[PBEsol] gold aluminum sulfide (AuAlS2) (P2/c), ε_[001] = +0.75%, uniaxial: lowest optical phonon at the zone centre (negative if imaginary) = 47.17 cm⁻¹
[r2SCAN] lithium barium zirconium sulfide (Li2Ba2ZrS5) (C2/m): lowest optical phonon at the zone centre (negative if imaginary) = 34.55 cm⁻¹, mean electronic relative permittivity = 5.356, long-wavelength refractive index (mean over directions) = 2.314
[r2SCAN-L] Zn4S3O (P63mc) (remark: doubtful: it includes the strain energy of another functional's geometry): energy of mixing from ZnO and ZnS in the P63mc structure = 45.00 meV/atom
[HSEsol] ZnLi3 intermetallic (Pm-3m), at the lattice parameters of ZnAg3: density of states within about 0.2 eV of the Fermi level = 0.352 states/eV per atom, mean Fermi velocity = 8.916 10⁵ m/s
[r2SCAN] barium calcium vanadium oxide (Ba2CaV2O8) (R-3m): electron effective mass = 1.98 electron masses
[PBEsol+D3(BJ)] In4AlP4As (Imm2), +1.5% biaxial strain in the (010) plane: calculated smallest direct gap = 0.662 eV
[SevenNet-0 (machine-learned potential)] Zr4Zn3In (P4/mmm): shear modulus (Hill average) = 19.81 GPa, Young's modulus (Hill average) = 55.33 GPa, elastic constant C11 = 122.3 GPa, elastic constant C12 = 60.33 GPa, elastic constant C13 = 85.10 GPa, elastic constant C33 = 96.86 GPa
[r2SCAN] W3Cr5 intermetallic (P4/mmm): density of states within about 0.2 eV of the Fermi level = 0.555 states/eV per atom
[PBEsol] ScNiCoIn intermetallic (F-43m): bulk modulus = 134 GPa
[HSE06] calcium magnesium cadmium oxide (CaMg2CdO4) (Cmmm) (remark: doubtful: it includes the strain energy of another functional's geometry): energy of mixing from Mg3CdO4 and Ca3CdO4 in the Cmmm structure = 113.9 meV/atom
[PBEsol] InAl2P2As (Cm): static dielectric constant = 12.0
[PET-MAD-S 1.6 (machine-learned potential)] LaHfGa2 (Cmmm): volume = 22.0 Å³ per atom
[MACE-MPA-0 (machine-learned potential)] Sc4Ti2MgZnN2 (I4/mmm): lowest optical phonon at the zone centre (negative if imaginary) = -31.83 cm⁻¹
[LDA] Sr2TeI2 (P-3m1), ε_biax = +2% in the (0001) plane, all other strains zero: lowest optical phonon at the zone centre (negative if imaginary) = 44.61 cm⁻¹
[HSE06] ZrTiV4Mo6 intermetallic (C2/m): volume = 15.0 Å³ per atom
[HSE06] KCdI2Br (P4/mmm): density = 4.130 g/cm³, mean distance to the nearest neighbour = 3.099 Å, lattice constant a = 5.968 Å, lattice constant c = 5.477 Å, mean distance from the I site to its 2 nearest neighbours = 2.984 Å
[HSE06] lanthanum aluminum silicide (LaAl2Si2) (P-3m1): calculated band gap = 0.00 eV
[r2SCAN] magnesium cadmium zinc oxide (MgCdZn2O4) (Amm2): hole mass (harmonic mean over directions) = 0.675 m_e
[r2SCAN+D3(BJ)] P4O2S2TeSe (Cm): hole mass (harmonic mean over directions) = 0.408 m_e
[r2SCAN] cesium potassium thallium chloride (CsK2TlCl4) (P2/m): volume = 34.4 Å³ per atom
[evGW@r2SCAN] Cs4Sn3PbSb4 (P3m1), -2.4% biaxial strain in the (10-10) plane, other dimensions held: calculated band gap = 0.31 eV
[MACE-MPA-0 (machine-learned potential)] magnesium cadmium zinc selenide (MgCd2ZnSe4) (R3m): formation energy = -0.80 eV per atom
[PBEsol] Sr2Zn3CdGe2Si2 (C2): density of states within about 0.4 eV of the Fermi level = 0.239 states/eV per atom, highest zone-centre vibration of the computed cell = 340.7 cm⁻¹
[TASK] Cd2SnSe3S (Cm): electron effective mass = 0.30 electron masses
[HSE06] titanium tungsten silicide (TiWSi4) (F222): formation energy = -0.45 eV per atom
[LDA] PdSn2 (Pnnm): volume = 21.8 Å³ per atom; vs expt.: PdSn2 (I41/acd): volume 21.37 Å³/atom (diffraction)
[LDA] TiSi4TaC6 (P3m1), ε_biax = +2.4% in the (10-10) plane, all other strains zero: calculated band gap = 0.00 eV
[r2SCAN] Hf2RhCu3 intermetallic (P4mm): lowest optical phonon at the zone centre (negative if imaginary) = 75.75 cm⁻¹
[HSE06] tantalum niobium carbide (Ta4Nb2C3) (P3m1): density of states within about 0.2 eV of the Fermi level = 0.206 states/eV per atom
[MACE-MPA-0+D3(BJ) (machine-learned potential)] cesium sodium tantalum oxide (CsNaTa2O6) (Fm-3m): formation energy = -2.70 eV per atom
[PET-MAD-S 1.6 (machine-learned potential)] zirconium aluminum boride (ZrAlB4) (Pmmm), (1+1) SL: shear modulus (Hill average) = 106.7 GPa, Young's modulus (Hill average) = 266.8 GPa, Poisson's ratio (Hill average) = 0.250, longitudinal speed of sound in a polycrystal = 8.320 km/s, transverse speed of sound in a polycrystal = 4.801 km/s, elastic Debye temperature = 745.3 K
[LDA] Ge4SSeTe2 (R3m): calculated smallest direct gap = 0.657 eV